Crystal; Space group; Case; Method; Remark; Result; measured
L12 TaIr3; Pm-3m; at 8 GPa; PET-MAD-S 1.6 (machine-learned potential); -; frequency of the lowest Γ-point optical mode (negative values denote imaginary frequencies) 145.3 cm^-1; -
ordered Mg0.75Zn0.25Te; Cm; -; SCAN; -; theoretical VBM–CBM gap 2.06 eV; -
MgGa2Se2STe; P1; -; PBEsol+D3(BJ); doubtful: it includes the strain energy of another functional's geometry; enthalpy of formation -0.68 eV atom⁻¹; -
calcium tellurate (CaTeO4); P2/c; -; r2SCAN; -; cell volume per atom 13.2 Å^3/atom; CaTeO4 (Pna21): volume = 16.87 Å³/atom (293 K, diffraction)
ordered Zn0.25Cd0.75S0.25Te0.75; Cm; -; r2SCAN; -; enthalpy of formation -0.62 eV atom⁻¹; -
intermetallic BaY; P6_3/mmc; -; r2SCAN; -; cell volume per atom 42.8 Å^3/atom; -
MgGa2SnO6; R3; -; LDA; -; theoretical Eg (direct) 2.717 eV; -
KCN; Cc; -; LDA; -; theoretical VBM–CBM gap 5.17 eV; -
galena (lead sulphide); Fm-3m; -; PBEsol; doubtful: the gap is so narrow that the bands may be crossed or inverted; theoretical VBM–CBM gap 0.13 eV; band gap = 0.4 eV (bulk)
ordered Ca2CuSb0.5As0.5Bi; Cm; -; PBEsol; -; frequency of the lowest Γ-point optical mode (negative values denote imaginary frequencies) 38.16 cm^-1; -
lutetium gold oxide LuAuO2; P6_3/mmc; -; PBEsol+U+D3; -; cell volume per atom 15.3 Å^3/atom; -
ordered Mg0.25Cd0.75S0.75Te0.25; Pmn2_1; using the MgHg3S3Te cell parameters; HSE06; -; theoretical VBM–CBM gap 2.30 eV; -